FePdPt2 [No. 123]; PBEsol (remark: not the ground state); density of states within about 0.2 eV of the Fermi level 1.152 states/eV per atom; mean Fermi velocity 2.954 10⁵ m/s; spin polarisation near the Fermi level -39.38 %; shear modulus (Hill average) 87.99 GPa; Young's modulus (Hill average) 234.9 GPa; elastic constant C11 320.1 GPa
Ti5CN4 [Immm], -0.8% uniaxial strain along [001]; LDA; density of states within about 0.2 eV of the Fermi level 0.378 states/eV per atom
InSn [No. 12]; PBE+D3(BJ); density of states within about 0.2 eV of the Fermi level 0.476 states/eV per atom; mean Fermi velocity 13.00 10⁵ m/s
TiMoGe2 [P-6m2]; PBE; density of states within about 0.2 eV of the Fermi level 0.583 states/eV per atom; mean Fermi velocity 3.633 10⁵ m/s
As2CaV2 [No. 164]; PBE; density of states within about 0.2 eV of the Fermi level 0.480 states/eV per atom
TiReTe4 [P-6m2]; PBE; density of states within about 0.2 eV of the Fermi level 0.680 states/eV per atom; spin polarisation near the Fermi level 3.05 %
NbPdS6Ta, free-standing 2D crystal, +1% biaxial strain in its plane; PW91; density of states within about 0.2 eV of the Fermi level 0.144 states/eV per atom; energy relative to the unstrained cell 2.277 meV/atom; mean in-plane stress, positive in tension 1.054 N/m
CoNiPt2 [No. 156]; LDA; density of states within about 0.2 eV of the Fermi level 1.197 states/eV per atom; mean Fermi velocity 3.139 10⁵ m/s; spin polarisation near the Fermi level -64.76 %; largest spin moment on one atom 1.900 μB
HfN3Zr2 [No. 71]; r2SCAN; density of states within about 0.2 eV of the Fermi level 0.316 states/eV per atom
BiCd2Cl [No. 187]; RPBE; density of states within about 0.2 eV of the Fermi level 0.292 states/eV per atom; mean Fermi velocity 4.600 10⁵ m/s
CuFe [P-6m2], on the lattice of NiFe; PBE; density of states within about 0.2 eV of the Fermi level 0.812 states/eV per atom; mean Fermi velocity 3.623 10⁵ m/s; spin polarisation near the Fermi level -33.01 %; largest spin moment on one atom 2.187 μB [measured: unstrained Fe0.5Cu0.5 (alloy, Fm-3m): ordered moment 2.35 μB (for Fe, low-temperature saturation magnetization)]
GePd4Si [No. 187]; PBEsol; density of states within about 0.2 eV of the Fermi level 0.471 states/eV per atom
NTa [No. 194]; WC; density of states within about 0.2 eV of the Fermi level 0.173 states/eV per atom; mean Fermi velocity 4.135 10⁵ m/s
C4MoTa2V [No. 166], +1.5% biaxial strain in the (0001) plane, other dimensions held; r2SCAN; density of states within about 0.2 eV of the Fermi level 0.346 states/eV per atom
HfIn2MnSi2 [No. 164]; LDA; density of states within about 0.2 eV of the Fermi level 0.724 states/eV per atom; spin polarisation near the Fermi level -29.13 %; largest spin moment on one atom 3.155 μB
AsNb2P [No. 44]; SCAN (remark: doubtful); density of states within about 0.2 eV of the Fermi level 0.166 states/eV per atom
FeMnNi5Pt [No. 123], -2% biaxial strain in the (100) plane; PBEsol; density of states within about 0.2 eV of the Fermi level 0.827 states/eV per atom; spin polarisation near the Fermi level -29.06 %; largest spin moment on one atom 3.229 μB; energy relative to the unstrained cell 8.987 meV/atom; mean in-plane stress, positive in tension -6.441 GPa
AlSbZn6 [No. 166]; LDA; density of states within about 0.2 eV of the Fermi level 0.355 states/eV per atom
TlLiOS [P4/nmm]; r2SCAN (remark: doubtful); density of states within about 0.2 eV of the Fermi level 0.054 states/eV per atom
CSeW [No. 12], on the lattice of WCS; PBE; density of states within about 0.2 eV of the Fermi level 0.444 states/eV per atom
hcp Au [No. 194]; rSCAN; density of states within about 0.2 eV of the Fermi level 0.281 states/eV per atom; mean Fermi velocity 13.95 10⁵ m/s
Mo5Nb2Ti [No. 8], -1.6% biaxial strain in the (001) plane; PBE; density of states within about 0.2 eV of the Fermi level 0.669 states/eV per atom; energy relative to the unstrained cell 10.11 meV/atom; mean in-plane stress, positive in tension -5.877 GPa
Ge3V [No. 223]; PBEsol; density of states within about 0.2 eV of the Fermi level 0.576 states/eV per atom; spin polarisation near the Fermi level -37.20 %; largest spin moment on one atom 1.413 μB
Cu2MgO4Si [No. 164]; r²SCAN+D4 (remark: doubtful); density of states within about 0.2 eV of the Fermi level 0.330 states/eV per atom
As2Cl2NbSb [No. 156]; r2SCAN; density of states within about 0.2 eV of the Fermi level 0.651 states/eV per atom
NaSn2As2 [R-3m]; rev-vdW-DF2; density of states within about 0.2 eV of the Fermi level 0.337 states/eV per atom; Drude plasma energy (mean over directions) 2.798 eV; Drude plasma energy (in the basal plane) 3.090 eV; Drude plasma energy (along c) 2.094 eV; resistivity times mean free path, ρλ (mean over directions) 32.13 10⁻¹⁶ Ω m²; resistivity times mean free path, ρλ (in the basal plane) 27.42 10⁻¹⁶ Ω m²
η-Cu2In [P63/mmc]; MS2; density of states within about 0.2 eV of the Fermi level 0.178 states/eV per atom
CuTi [No. 187], at 7.5 GPa; LDA; density of states within about 0.2 eV of the Fermi level 0.913 states/eV per atom; mean Fermi velocity 3.277 10⁵ m/s
Nb4AsP3 [C2], +2.4% biaxial strain in the (001) plane; r2SCAN; density of states within about 0.2 eV of the Fermi level 0.133 states/eV per atom; energy relative to the unstrained cell 22.68 meV/atom; mean in-plane stress, positive in tension 9.055 GPa
ErAs [Fm-3m]; PBEsol (remark: not the ground state); density of states within about 0.2 eV of the Fermi level 3.762 states/eV per atom; mean Fermi velocity 0.701 10⁵ m/s; spin polarisation near the Fermi level -90.58 %; largest spin moment on one atom 2.633 μB
W2MoSi6 [Fmmm], +1.6% uniaxial strain along [010], other dimensions held; PBE (remark: doubtful); density of states within about 0.2 eV of the Fermi level 0.102 states/eV per atom
CoPd [No. 166], +2% uniaxial strain along [0001]; PBEsol; density of states within about 0.2 eV of the Fermi level 1.103 states/eV per atom; mean Fermi velocity 3.570 10⁵ m/s; spin polarisation near the Fermi level -72.29 %; largest spin moment on one atom 1.891 μB; energy relative to the unstrained cell 4.958 meV/atom; uniaxial stress, positive in tension 6.304 GPa [measured: unstrained Co0.5Pd0.5 (alloy, Fm-3m): ordered moment 1.97 μB (for Co, magnetic diffuse neutron scattering)]